Computed values

[PET-OMat-S (machine-learned potential)] Sc2GaAlN4 in P3m1, No. 156, point defect V_{N}^0 (next to 1 Al and 3 Sc), 32-atom simulation cell, with respect to the elemental phases: formation energy E_f = 3.50 eV
[GGA-PBEsol] KCl in Pm-3m, Rb substituting for K, 1 in 16: theoretical largest energy gap near the Fermi level = 5.516 eV, theoretical occupied-unoccupied gap = 5.516 eV [observed: undoped KCl (NaCl type, Fm-3m): band gap = 8.5 eV]
[GGA-PBEsol] PtNi2 in Immm, (001) surface, 7.7 Å film: surface energy = 2.36 J/m2
[LDA] zinc-blende InAs in F-43m, (110) surface, 6.6 Å film: electron affinity = 4.54 eV [observed: electron affinity = 4.9 eV (single crystal, (110) face, photoelectric threshold minus gap)]
[PBE+D3(BJ)] Sn2GeSSe5 in P1, No. 1, point defect Cu_{i}^0, supercell size: 36 atoms: greatest distance moved by any host atom = 0.270 angstrom
[LDA] Cd3ZnTe2Se2 in Cmm2, No. 35: ΔE_f = -0.44 eV per atom
[r²SCAN] Ge3SSeTe in Cm, (010) surface, 10.0 Å film: electron affinity = 4.28 eV
[revPBE+D3(BJ)] Au in I4/mmm, No. 139, point defect C_{i}^0, +1.6% biaxial strain in the (001) plane, 27-atom supercell: density of states within about 0.4 eV of the Fermi energy = 0.320 states/eV per atom
[revTPSS] Hf4C3N in Pm-3m, No. 221, point defect V_{Hf}^0 (next to 6 C), supercell size: 32 atoms: density of states within about 0.4 eV of the Fermi energy = 0.244 states/eV per atom
[WC] WTaSTe3 in Pm, No. 6: V/N = 23.8 Å³ per atom
[GGA-PBEsol] TaSb2(001) surface in C2/m, No. 12, 7.1-Å-thick slab: surface energy = 1.82 J/m2
[LDA] SnBi(100) surface in I-4m2, No. 119, 9.3-Å-thick slab: surface energy = 0.41 J/m2
[PBEsol+D3(BJ)] Cd6SSe5 in Cm, No. 8, point defect V_{Cd}^0 (site 5 of 6), supercell size: 24 atoms (remark: doubtful): cell spin magnetic moment = 0.341 Bohr magnetons, highest spin magnetic moment among all atomic sites = 0.112 Bohr magnetons
[MACE-MPA-0+D3(BJ) (machine-learned potential)] HfTiO4 in C2, (100) surface, 4.9 Å film: surface energy = 0.97 J/m2
[HSE06@PBE] Li2GeO3 in Cmc21, No. 36: theoretical largest energy gap near the Fermi level = 5.659 eV, theoretical occupied-unoccupied gap = 5.659 eV [observed: optical gap = 6.0 eV]
[r²SCAN] VNbC2(11-20) surface in P-6m2, No. 187, 7.6-Å-thick slab (remark: doubtful: it includes the strain energy of another functional's geometry): surface energy = 3.04 J/m2
[HSE06@PBE] w-BN in P63mc, No. 186: theoretical largest energy gap near the Fermi level = 6.640 eV, theoretical occupied-unoccupied gap = 6.640 eV [observed: BN (phase not stated): band gap = 6.4 eV (300 K, indirect)]
[GGA-PBE] Al(111) surface, 14.0-Å-thick slab: density of states within about 0.2 eV of the Fermi energy = 0.470 states/eV per atom
[HSE06@PBE] rosiaite-type PbSb2O6(11-20) surface, 5.4-Å-thick slab: ionization potential = 8.05 eV
[MACE-MPA-0 (machine-learned potential)] YInGe2O7 in C2, No. 5: ΔE_f = -2.28 eV per atom
[vdW-DF2] Cr(001) surface in Im-3m, No. 229, 7.0-Å-thick slab (remark: doubtful): net magnetic moment μ = 0.75 μB per atom
[LDA] TaSi2 in Fddd: density of states within about 0.4 eV of the Fermi energy = 0.308 states/eV per atom
[r2SCAN+D3(BJ)] Li5LaSi4 in P4/m, No. 83 (remark: doubtful): density of states within about 0.4 eV of the Fermi energy = 0.344 states/eV per atom
[GGA-PBE] MnP-type IrSi(001) surface, 9.4-Å-thick slab (remark: doubtful: it includes the strain energy of another functional's geometry): surface energy = 2.28 J/m2